* (100)-oriented Cu3In2AlO6 surface (No. 12), slab thickness = 7.1 Å: LDA EA 5.81 eV
* wurtzite AlP (P63mc), (10-10) surface, 6.7 Å film: HSE06@PBE EA 3.65 eV
* galena (lead sulfide) (No. 225), (001) slab, slab thickness = 11.8 Å: HSE06 EA 3.00 eV [expt.: PbS (Fm-3m): electron affinity = 4.6 eV (300 K)]
* lithium niobate (LiNbO3) (No. 15), (001) slab, slab thickness = 14.7 Å: PBEsol EA 3.48 eV [expt.: LiNbO3 (R3c): electron affinity = 1.5 eV]
* (100)-oriented Na2MgCl4 surface (No. 55), slab thickness = 17.2 Å: PBEsol+D3 EA 2.36 eV
* CdI2-type hafnium disulfide, 2D sheet, layer count 2: rev-vdW-DF2 EA 5.36 eV
* AgInTe2 (I-42d), (110) surface, 7.0 Å film: PBE EA 4.13 eV
* CuPt-ordered Ga2AsSb (R3m), (11-20) surface, 10.4 Å film: r²SCAN EA 4.12 eV
* Ga2S2Se (Cc), (010) surface, 13.1 Å film: HSE06@PBE EA 4.23 eV
* (11-20)-oriented wurtzite zinc sulfide surface, slab thickness = 7.7 Å: HSE06@PBE EA 3.29 eV [expt.: ZnS (cubic, F-43m): electron affinity = 3.9 eV (298 K)]
* Sb2Se2Te, 2D sheet, with +1.5% equibiaxial strain applied in the sheet plane: PBE (remark: doubtful) EA 4.57 eV
* BiSb7Te12 (R3m), sheet, 2 layers: PBE+D3(BJ) EA 4.25 eV
* (11-20)-oriented In3Al2As5 surface (No. 160), slab thickness = 6.3 Å: LDA EA 4.75 eV
* (10-10)-oriented CsTlI2 surface (No. 164), slab thickness = 9.0 Å: PBEsol EA 2.61 eV
* mercury selenide (HgSe), thin (110)-oriented layer, approximately 9 Å thick, with Te on the outermost Se sites: WC EA 4.32 eV
* antimony trisulfide (Sb2S3) (No. 12), 2D sheet, layer number N = 1: r2SCAN+D3(BJ) EA 4.70 eV
* (11-20)-oriented InAlN2 surface (No. 156), slab thickness = 9.8 Å: LDA EA 4.49 eV
* cadmium selenide (CdSe), thin (10-10)-oriented layer, approximately 15 Å thick, with S on the outermost Se sites: RPBE EA 4.42 eV
* ScAsSeTe2, 2D sheet: rSCAN (remark: doubtful) EA 5.35 eV
* (110)-oriented beta-cristobalite silica surface (No. 122), slab thickness = 10.6 Å: r2SCAN+D4 EA 4.08 eV [expt.: SiO2 (amorphous): electron affinity = 0.9 eV (298 K)]
* BiInSe3 (R3m), sheet, 1 layer: LDA (remark: doubtful) EA 4.90 eV
* lithium iodide (LiI) (No. 225), (110) slab, slab thickness = 8.5 Å: PBEsol+D3 EA 1.76 eV [expt.: LiI (Fm-3m): electron affinity = 1.4 eV]
* gallium phosphide (GaP), (110) slab, slab thickness = 3.8 Å: HSE06@PBE EA 3.47 eV [expt.: electron affinity = 3.74 eV ((110) face, photoemission ionisation energy less the band gap)]
* (10-10)-oriented Cu2InAlO4 surface (No. 164), slab thickness = 13.3 Å: HSEsol EA 4.03 eV